DFT results

At the r²SCAN level, tetragonal B7NSb6 (I-4m2, tetragonal) shows a volume of 16.3 Å³/atom.

According to GGA-PBEsol, rhombohedral CdHg3S4 (R3m, rhombohedral) (+0.8% axial strain in the [1-100] direction) has a volume of 25.4 Å³/atom.

At the PBEsol+D3(BJ) level, monoclinic O8SiSn2Zn2 (C2/m, monoclinic) shows a volume of 11.5 Å³/atom.

At the EAM (force field) level, B19 AuTi (at 10 gigapascals) shows a volume of 16.7 Å³/atom. Experimentally, AuTi (Pm-3m) at ambient pressure has a volume of 17.23 Å³/atom (diffraction).

At the r²SCAN level, monoclinic GaNi2S3 (Cm, monoclinic) shows a volume of 16.4 Å³/atom.

According to r²SCAN, orthorhombic H2Mg3Pb (Cmcm, orthorhombic) has a volume of 16.0 Å³/atom.

According to GGA-PBEsol, monoclinic AuSb2Si4 (C2/m, monoclinic) (-2% (001) biaxial strain) has a volume of 20.7 Å³/atom.

At the SevenNet-l3i5 (machine-learned potential) level, monoclinic Cl2HgPb2S2 (C2/m, monoclinic) (+2% (001) biaxial strain) shows a volume of 33.5 Å³/atom.

At the MACE-MPA-0+D3(BJ) (machine-learned potential) level, trigonal Na2Se2Sr (P-3m1, trigonal) (+2% (11-20) biaxial strain) shows a volume of 27.7 Å³/atom.

According to GGA-PBEsol, Bi2Ir2O7 pyrochlore has a volume of 12.4 Å³/atom.

According to r²SCAN, cubic AlCuPtTi (F-43m, cubic) has a volume of 14.3 Å³/atom.

According to HSE06+D3(BJ), rhombohedral Se2Ti (R-3m, rhombohedral) (at 2 gigapascals) has a volume of 21.3 Å³/atom. Experimentally, Se2Ti (P-3m1) at ambient pressure has a volume of 21.80 Å³/atom (diffraction).

At the SevenNet-l3i5 (machine-learned potential) level, trigonal Fe2Ge2LaTi (P-3m1, trigonal) shows a volume of 17.4 Å³/atom.

According to GGA-PBEsol, OsRuRh8 (P2/m) (-2% biaxial strain in the (100) plane) has a volume of 13.1 Å³/atom.

At the r²SCAN level, HfO2 (Pbcn) (+0.75% uniaxial strain along [001]) shows a volume of 12.1 Å³/atom. When unstrained HfO2 (P21/c) is measured, the volume is 11.53 Å³/atom (diffraction).

At the r2SCAN+rVV10 level, monoclinic S4Se4Sn3Ti (Pm, monoclinic) (+3% axial strain in the [010] direction) shows a volume of 24.4 Å³/atom.

At the vdW-DF-cx level, pyrite-type GeN2 (Pa-3) shows a volume of 8.6 Å³/atom.

According to r²SCAN, tetragonal AlMnPd6 (P4/mmm, tetragonal) has a volume of 14.7 Å³/atom.

At the SevenNet-0 (machine-learned potential) level, SrZnIn3 (I4mm) shows a volume of 27.0 Å³/atom.

At the r2SCAN+rVV10 level, tetragonal GeNi4TiZn2 (P4/mmm, tetragonal) (P4/mmm ordered phase, 33% dissimilar pairs) shows a volume of 11.9 Å³/atom.

At the r²SCAN level, trigonal Al2Cu3Hf2Rh (P3m1, trigonal) shows a volume of 15.4 Å³/atom.

According to GGA-PBEsol, trigonal B2BaBe2F2O6Zn (P-3, trigonal) has a volume of 10.0 Å³/atom.

At the vdW-DF3-opt1 level, B2 PbS (at 3 gigapascals) shows a volume of 22.5 Å³/atom. In experiments on PbS (Fm-3m) at ambient pressure, the volume is 26.15 Å³/atom (diffraction).

At the HISS level, orthorhombic NiV4 (Fmmm, orthorhombic) (at 12 gigapascals) shows a volume of 11.8 Å³/atom.